First-principles data

Compound  Symmetry  System  measured  Method  Remark  Result
BaGaBO4  Pnma  -  -  revTPSS  -  effective mass of electrons 0.42 m_0
body-centered cubic Ni  -  -  Ni (Fm-3m): density = 8.9 g/cm³ (fibre); Ni (Im-3m): a = 2.82 Å (film, 3.5 nm, grazing-angle XRD)  PBEsol  -  lattice constant a 2.755 angstrom; density ρ 9.322 g/cm^3; average nearest-neighbour interatomic distance 2.386 angstrom
Ti2Zn3Al3  Pmmm  -  -  HSE06  doubtful: it includes the strain energy of another functional's geometry  formation energy -0.38 eV/atom
Fe7Ni2  P-3m1  +3.6% biaxial strain in the (0001) plane  -  MEAM (force field)  -  energy difference ΔE with respect to the unstrained lattice 31.44 meV/atom; average in-plane stress (σxx + σyy)/2 (tensile > 0) 11.24 GPa